formula, symmetry, experimental value, theory, result
CeRhAs, Pnma, "bulk modulus 70 GPa (250 K, synchrotron powder XRD in a diamond anvil cell to 2.5 GPa)", r2SCAN, bandgap pressure coefficient αP -3.7 meV/GPa; calculated bandgap volume deformation potential αV 0.35 eV; calculated logarithmic volume derivative of the minimum direct bandgap 0.15 eV; volume scaling exponent of the magnetic moment 9.06; K 93.5 GPa
Ba₂LaTaO₆, C2/m, -, r2SCAN, bandgap pressure coefficient αP 11.7 meV/GPa; calculated bandgap volume deformation potential αV -1.53 eV; calculated logarithmic volume derivative of the minimum direct bandgap -3.03 eV; K 131 GPa
C₁₂H₈N₂NaO₈P, P-1, -, r²SCAN+rVV10, bandgap pressure coefficient αP -38.3 meV/GPa; calculated bandgap volume deformation potential αV 0.72 eV; calculated logarithmic volume derivative of the minimum direct bandgap 0.59 eV; K 18.8 GPa
Ag₃SF, R3, -, r2SCAN, bandgap pressure coefficient αP 29.6 meV/GPa; calculated bandgap volume deformation potential αV -1.45 eV; calculated logarithmic volume derivative of the minimum direct bandgap -1.74 eV; K 49.0 GPa